half-Heusler TiCoSb, biaxially strained by +2.4% in the (001) plane, cell otherwise fixed by r2SCAN meta-GGA → calculated electronic band gap 1.04 eV
SnGe3Si6 (space group I-4m2), -3% strain along the [110] axis, no transverse cell relaxation by DFT (PBEsol) (remark: without LO-TO splitting) → highest phonon wavenumber at q = 0 (without LO–TO splitting) 484 cm-1
LiGaSe2 (space group P3m1) by DFT-LDA → formation enthalpy -0.78 eV atom⁻¹
Sc4RhPd3 (space group P4/mmm) by r2SCAN meta-GGA → volume 17.5 Å³ per atom
MgCd2BeS4 (space group Pm) by HSE06 hybrid DFT → calculated electronic band gap 3.03 eV
GeS2 (space group P3_121) by r2SCAN meta-GGA → volume 23.4 Å³ per atom [lab value: GeS2 (I-42d): volume 22.88 Å³/atom (diffraction)]
HfRh2Pt (space group P4/mmm) by DFT-LDA → density of electronic states g(E) within roughly 0.2 eV on either side of the Fermi level 0.608 states/eV per atom, ⟨vF⟩ 5.021 10⁵ m/s
Ca2AuO2Br (space group R-3m) by DFT (PBEsol) → G_VRH 22.87 GPa, isotropic Young's modulus in the Voigt–Reuss–Hill (VRH) scheme 61.13 GPa, C11 99.16 GPa, C12 50.74 GPa, C13 37.32 GPa
SiC (space group P3m1), +3% biaxial strain in the (11-20) plane by DFT (PBEsol) → lowest optical-branch frequency at the BZ center (negative for an imaginary mode) 159.3 cm-1
Mg2CdZnO4 (space group R-3m) by N12 (remark: doubtful) → orientationally averaged effective hole mass (harmonic average) 1.171 mₑ
LiLuNiSn (space group F-43m), -2% biaxial strain in the (001) plane by SevenNet-l3i5 (machine-learned potential) → volume 16.5 Å³ per atom
InGa5AlP7 (space group R3m) by DFT (PBEsol) (remark: without LO-TO splitting) → highest phonon wavenumber at q = 0 (without LO–TO splitting) 447 cm-1
LuNbO4 (space group P4/nbm) by DFT (PBEsol) → relative permittivity εr (electronic contribution, averaged over directions) 5.198, isotropically averaged refractive index n(λ → ∞) 2.280, linear birefringence (e-ray index minus o-ray index) 0.061
InGaB2As3Sb (space group Cm) by DFT (PBEsol) → lowest optical-branch frequency at the BZ center (negative for an imaginary mode) 28.50 cm-1
In3Al2P3Sb2 (space group R3m), strained +1.5% in shear between [11-20] and [0001] by DFT (PBEsol) → lowest optical-branch frequency at the BZ center (negative for an imaginary mode) 28.04 cm-1
rhombohedral Ni3C by HSE06 hybrid DFT → density of electronic states g(E) within roughly 0.4 eV on either side of the Fermi level 0.360 states/eV per atom